Calculated properties

GW (G₀W₀@PBEsol) gives MgO [Fm-3m] (+2.4% biaxial strain in the (001) plane) a calculated band gap of 6.49 eV. In experiments on unstrained MgO (Fm-3m), the band gap is 7.83 eV.

PBEsol predicts that BaHfCr₂O₇ [Imma, orthorhombic] has a calculated band gap of 0.00 eV.

HSEsol gives alpha-cristobalite silica [P4₃2₁2, tetragonal] a calculated band gap of 7.31 eV. Experiment gives SiO2 (phase not stated) a band gap of 9.0 eV (300 K).

HSE06 predicts that Ba₂ZrTiO₆ [Fm-3m, cubic] (at 10 GPa) has a calculated band gap of 3.98 eV. Measurements on Ba2ZrTiO6 (alloy, Pm-3m) at ambient pressure find a band gap of 3.3 eV (diffuse reflectance).

PBEsol predicts that MnFe₄B₂P [I4/mcm, tetragonal] has a calculated band gap of 0.00 eV.

PBE predicts that half-Heusler LuNiBi (remark: doubtful: the gap is so narrow that the bands may be crossed or inverted) has a calculated band gap of 0.12 eV.

HSE06@PBE predicts that InAlSb2 [R3m] (-2% uniaxial strain along [0001]) has a calculated band gap of 0.87 eV.

r2SCAN+rVV10 predicts that Y₂Ge₂Te₅ [P-3m1, trigonal] (P-3m1 order with 29% unlike pairs) has a calculated band gap of 1.03 eV.

GLLB-SC predicts that rock-salt lead(II) sulfide has a calculated band gap of 0.93 eV. Experiment gives PbS (Fm-3m) a band gap of 0.4 eV (galena).

PBE0@PBE predicts that calcite-type gallium borate [R-3c, rhombohedral] (+3% biaxial strain in the (0001) plane) has a calculated band gap of 5.69 eV.

HSE06 gives Ce2ZrO6 [P-3m1] a calculated band gap of 3.30 eV.

HSE06 predicts that ordered Ge₀.₄Si₀.₆ [C2/m, monoclinic] (+2.4% biaxial strain in the (001) plane) has a calculated band gap of 0.72 eV.